Computed values

cobalt digermanide (#12), +2% equibiaxial strain in (001) / r2SCAN+rVV10 / density of states N(E) averaged over approximately EF ± 0.2 eV 0.497 states/eV per atom
cubic PSN (#225) / SevenNet-0 (machine-learned potential) / atomic volume 13.9 Å3/atom
Tl4Se5Te (#87) / revTPSS (remark: doubtful: it includes the strain energy of another functional's geometry) / enthalpy of formation -0.20 eV atom⁻¹
PtCoO2 (R-3m), -1.5% uniaxial strain along [0001] / WC / density of states N(E) averaged over approximately EF ± 0.2 eV 0.140 states/eV per atom
coesite (silicon(IV) oxide) (#15), +0.8% equibiaxial strain in (010) / N12 / calculated minimum vertical band gap 6.151 eV; vs experiment: unstrained SiO2 (P42/mnm): optical gap 8.75 eV (single crystal, 290 K, optical absorption threshold)
Sr3HfTiMnO9 (#156) / MACE-MPA-0 (machine-learned potential) / minimum optical phonon frequency ω_min at the Γ point (imaginary modes negative) 57.45 cm^-1
InGaSSe (#31), +1% equibiaxial strain in (001) / DFT (PBEsol) (remark: doubtful: it relaxed to a cell whose proportions differ from the given one's by over 8%) / atomic volume 22.9 Å3/atom
germanium disulphide (#122), uniaxial strain ∥ [001]: +3% / SCAN / calculated E_gap 2.96 eV; vs experiment: unstrained GeS2 (phase not stated): band gap 3.4 eV
C20F14N4 (#2), at a pressure of 3 GPa / HSE06+D3(BJ) / calculated minimum vertical band gap 2.398 eV / hole eff. mass (directional harmonic avg.) 4.103 m_e
KPdF3 (#221) / rSCAN / density of states N(E) averaged over approximately EF ± 0.2 eV 0.260 states/eV per atom
Bi4STe5 (#8) / DFT (LDA) / hole eff. mass (directional harmonic avg.) 0.184 m_e
SrAg2SnS3Se (#1), uniaxial strain ∥ [010]: +0.75% / hybrid DFT (HSE06) / calculated E_gap 1.12 eV
IrCo2 (Fd-3m) / MACE-MPA-0 (machine-learned potential) / bulk modulus 262 GPa
Ta4Ge3P (#166) / DFT (PBEsol) / enthalpy of formation -0.13 eV atom⁻¹
FePt2 (I41/amd), spins alternating (110) planes / rMS-RPBEl / density of states N(E) averaged over approximately EF ± 0.4 eV 0.881 states/eV per atom / highest spin magnetic moment among all atomic sites 3.354 μ_B
Sr2Cr2O5 (#47), FM state / DFT (PBEsol) / enthalpy of formation -2.37 eV atom⁻¹